Computed values

[HSE06@PBE] ordered InSe0.5S0.5 [Cm], two-dimensional crystal, thickness of 3 layers: computed energy band gap = 2.3 eV
[r2SCAN+D3(BJ)] Ga5P2As3 [Imm2], (100) surface, 7.9 Å film (remark: doubtful: it includes the strain energy of another functional's geometry): E_surf = 0.9 J/m2
[r2SCAN] Pd5CdSe [P4/mmm], Pt substituting for Pd (11-fold site), 10% Pt: density of electronic states g(E) within roughly 0.4 eV on either side of the Fermi level = 0.336 states/eV per atom
[RPBE] LiBGeO4 [I-4], (1 0 0)-oriented surface, 9.1 Å thin film: ionization potential = 7.0 eV
[r2SCAN+D3(BJ)] β-InSe: lowest zone-center optical phonon frequency (negative if imaginary) = 16.80 cm^-1
[LDA] Al2NP [P3m1], (11-20)-oriented surface, 7.0 Å thin film: E_surf = 0.6 J/m2
[PBE] Hf2InC MAX phase [P63/mmc]: unit-cell edge length a = 3.327 angstrom, lattice parameter c = 14.89 angstrom, ρ_calc = 11.26 g/cm3, mean nearest-neighbour (NN) spacing = 2.495 angstrom, shortest interatomic distance d_min = 2.275 angstrom; vs experiment: a = 3.308 Å (powder, X-ray diffraction), density 11.57 g/cm³ (theoretical density from lattice parameters)
[PBEsol] Ni2Si [Pnma], (010) surface, 5.6 Å film: work function = 5.0 eV; vs experiment: Ni2Si (Pnma): work function 4.94 eV